First-principles data

Compound & Space group & Case & lab value & Method & Average volume per atom [Å³/atom] \\
\hline
Cd$_3$SeTe$_2$ & P3m1 & - & - & PET-MAD-S 1.6 (machine-learned potential) & 33.1 \\
NiZnGa$_2$ & P$\bar{3}$m1 & - & - & DFT-PBEsol & 15.6 \\
ordered W$_{0.6}$Mo$_{0.4}$ & Fmmm & under biaxial strain of -2% in the (001) plane & - & DFT-PBE & 15.7 \\
PbZnSe$_2$ & P$\bar{6}$m2 & at 1 GPa & - & rev-vdW-DF2 & 29.8 \\
ordered Ge$_{0.5}$Si$_{0.5}$O$_2$ & P$\bar{3}$m1 & at 4 GPa & - & rigid-ion Morse (force field) & 18.3 \\
Fe$_3$Co$_5$ & Pmm2 & +1.5% strain applied along the [001] axis & - & EAM (force field) & 11.3 \\
ordered Sc$_{0.5}$Ga$_{0.5}$N & R$\bar{3}$m & - & - & optB88-vdW & 10.6 \\
K2TaNbO6 & R3m & at 4 GPa & - & PET-OMat-S+D3(BJ) (machine-learned potential) & 12.7 \\
Ag$_2$ScAlO$_4$ & P$\bar{6}$m2 & - & - & MACE-MPA-0+D3(BJ) (machine-learned potential) & 12.5 \\
InAl$_2$B$_3$N$_6$ & Amm2 & - & - & PBE+D3(BJ) & 10.4 \\
LaAuIn & P$\bar{6}$2m & - & volume 24.79 Å³/atom (diffraction) & DFT-PBE & 25.9 \\
Au$_3$In & Pm$\bar{3}$m & - & Au3In (Pmmn): volume 17.98 Å³/atom (diffraction) & DFT (r2SCAN) & 18.4 \\
Ge$_2$Bi$_2$Te$_5$ & Cm & - & - & PET-MAD-S 1.6 (machine-learned potential) & 33.4 \\
HfVTiO$_6$ & P3m1 & - & - & MACE-MPA-0 (machine-learned potential) & 9.9 \\
Be$_2$HgZn$_3$S$_6$ & P3m1 & - & - & DFT-PBEsol & 18.5 \\
HfZrTa2O8 & Pm & - & - & SevenNet-0 (machine-learned potential) & 11.6 \\